{"compound": "ZrCuSiP", "space_group": "P4/nmm", "experiment": "a = 3.567, c = 9.447 Å", "method": "DFT (PBEsol)", "lattice parameter a [Å]": 3.563, "lattice parameter c [Å]": 9.359}
{"compound": "ordered Ge0.0625Si0.9375", "space_group": "Amm2", "system": "phosphorus dopant on a silicon site (site 10 of 11), substituted fraction x = 1/30", "method": "DFT (PBEsol)", "lattice parameter a [Å]": 3.858, "lattice constant b [Å]": 7.714, "lattice parameter c [Å]": 21.63, "average of the 4 shortest interatomic distances from the doping site [Å]": 2.344, "relative change in volume per atom [%]": -0.847}